First-principles data

evGW@r²SCAN gives ZnCdSe2 (Cm) (at 1 GPa) a calculated energy gap of 2.2 eV. In the lab, ZnCdSe2 (alloy, F-43m) at ambient pressure shows a band gap of 2.1 eV (experimental value quoted from Adachi's 2009 compilation).
r²SCAN predicts that Mg2Y2LuIn (P-3m1) (+0.75% biaxial strain in the (0001) plane) has an average volume per atom of 27 Å³ per atom.
r²SCAN gives In2Ga2AlP5 (Imm2) an average distance from In to its 4 nearest neighbors of 2.538 Å.
AM05+SOC gives TlInZnSiTe4 (I222) (remark: doubtful: it includes the strain energy of another functional's geometry) an E_mix (ref. Tl2ZnSiTe4 and In2ZnSiTe4, both I-42m) of 1.122 meV/atom.
r²SCAN predicts that MgIr2Ga (Fm-3m) has an average volume per atom of 14 Å³ per atom.
mBJ predicts that ordered Mg0.8Zn0.2Te (I-4m2) has an electron band mass of 0.26 m0.
PBEsol gives SrZrPb2O7 (C2) a polycrystalline shear wave velocity of 2.558 km/s and a Debye temperature from elastic constants of 353.4 K.
r²SCAN+D3(BJ) gives Cs2NaScH6 (Fm-3m) an electron band mass of 0.95 m0.
GFN1-xTB (tight binding) gives GaN (R3m) (under biaxial strain of +1.6% in the (0001) plane) a strain-induced change in total energy of 4.268 meV/atom and a ⟨σ∥⟩ (tension positive) of 3.216 GPa.
TM predicts that BaSrZnMoO6 (F-43m) has a calculated energy gap of 2.1 eV.
r²SCAN gives MgY3C (Pm-3m) (under uniaxial strain of +3% in the [110] direction, other dimensions fixed) (remark: without LO-TO splitting) a highest-frequency Γ mode without LO–TO splitting of 282 cm-1.
PET-OMat-S (machine-learned potential) predicts that Al3PSb2 (I-4m2) has an average κL at 300 K of 22.70 W/mK, an in-plane (⊥ c) lattice thermal conductivity at 300 K of 25.43 W/mK and an isotopically pure lattice thermal conductivity κ_pure at 300 K, averaged over x, y and z of 23.06 W/mK.
rVV10 gives HfTi2S6 (P-31m) (under biaxial strain of -0.5% in the (0001) plane) a lowest optical phonon frequency at Γ (imaginary shown as negative) of 49.49 cm-1.
optB86b-vdW gives K2Ag2ThS4 (C2/m) an electron band mass of 0.53 m0.
PBEsol predicts that Sr2CdH6 (Fm-3m) has an average volume per atom of 12 Å³ per atom.
vdW-DF3-opt1 predicts that NbIr2Al (Fm-3m) has an average volume per atom of 15 Å³ per atom.
LDA predicts that VSiSb (P4/nmm) (remark: doubtful: it includes the strain energy of another functional's geometry) has an E_f of -0.4 eV/atom.
PBEsol predicts that SrIn2H2 (P-3m1) has an average volume per atom of 19 Å³ per atom.
r²SCAN predicts that ordered Mg0.25Cd0.25Zn0.5 (Cmmm) has a density of states N(E) averaged over approximately EF ± 0.2 eV of 0.325 states/eV per atom, a Drude ħω_p (rms average over x, y and z) of 9.650 eV and an orientationally averaged ρλ figure of merit of 7.524 10⁻¹⁶ Ω m².
r²SCAN predicts that SrPbSn2O6 (R3) has an average volume per atom of 15 Å³ per atom.
r²SCAN gives Fe2GaC (C2/m) (remark: not the ground state) an average volume per atom of 11 Å³ per atom.
r²SCAN predicts that NiAs-type MgSe (P63/mmc) has an average volume per atom of 21 Å³ per atom.
r²SCAN gives Ni2Ga2Sn (P-3m1) (remark: without LO-TO splitting) a highest-frequency Γ mode without LO–TO splitting of 265 cm-1.
MACE-MPA-0 (machine-learned potential) predicts that Pd3CuGa2 (P4/mmm) has a lowest optical phonon frequency at Γ (imaginary shown as negative) of 59.36 cm-1.